Calculated properties

According to HSE06, Ga2Sr3O5Se [No. 123] has a calculated energy gap of 1.7 eV. At the r2SCAN level, GaSr3N3 [No. 176] shows a calculated energy gap of 0.9 eV. According to HSE06, CsMgCl3 [R-3m] has a calculated energy gap of 6.5 eV. Experimentally, CsMgCl3 (P63/mmc) has a band gap of 8.5 eV. According to HSE06, AlNaTe2 [No. 140] has a calculated energy gap of 2.0 eV. According to r2SCAN, K2Ca2Si2O7 [P-31m] has a calculated energy gap of 5.6 eV. According to r2SCAN, UAcO4 [No. 12] has a calculated energy gap of 0.5 eV. According to r2SCAN, ThAuPb [F-43m] has a calculated energy gap of 0.0 eV. At the PBE level, Th3Si [No. 221] shows a calculated energy gap of 0.0 eV.